orthorhombic Al2 In1 P3 [Cmc2_1, no. 36], -1.5% equibiaxial strain in (001) by DFT-PBE → lattice constant a 11.77 Å, lattice constant b 6.800 Å, lattice constant c 6.592 Å, density 3.294 g/cm³, mean distance to the nearest neighbour 2.389 Å, shortest distance from Al to its first shell of neighbours 2.354 Å
rhombohedral Pb2 Se1 Te1 [R-3m, no. 166], -1% equibiaxial strain in (0001) by DFT-r2SCAN (remark: without LO-TO splitting) → top optical phonon 126 cm-1
Bi1 S1 Sb1 Te2, two-dimensional crystal by PBE+SOC → ionization energy 5.1 eV
orthorhombic Au1 K1 Li2 O2 [Ama2, no. 40] by DFT-PBE → mean electron mass 1.30 m_e
Zn2GaAl3O8 [Cm] by DFT-PBEsol → shortest distance from Zn to its first shell of neighbours 1.944 Å, longest distance from Zn to its first shell of neighbours 1.954 Å
NaGaBr4 [Cmcm] by PBE0 → calculated band gap 5.2 eV
orthorhombic Br1 Ca2 Cl5 Rb2 [Cmmm, no. 65] by DFT-PBEsol → density 2.713 g/cm³, mean distance to the nearest neighbour 2.861 Å, lattice constant a 10.64 Å, lattice constant b 11.00 Å, lattice constant c 5.315 Å, mean distance from the Rb site to its 12 nearest neighbours 3.805 Å
TiSiC2 [P3m1], -0.75% biaxial strain in the (0001) plane by RPBE → hole mass (harmonic mean over directions) 0.339 m_e
orthorhombic Hf1 O5 W1 [Pmn2_1, no. 31], uniaxially strained by -3.6% along [100] by DFT-PBE → calculated smallest direct gap 1.041 eV
Ga3PAs2 [Pmm2] by DFT-PBEsol → volume 22 Å³/atom
trigonal Cd1 S6 Zn5 [P3m1, no. 156], +1% equibiaxial strain in (0001) by DFT-PBE → mean electron mass 0.16 m_e
cubic lutetium disilicate (Lu2Si2O7) [Fd-3m, no. 227] by rSCAN → calculated band gap 5.7 eV; vs measured: Lu2Si2O7 (C2/m): optical gap 7.15 eV (10 K, exciton peak in synchrotron VUV luminescence excitation)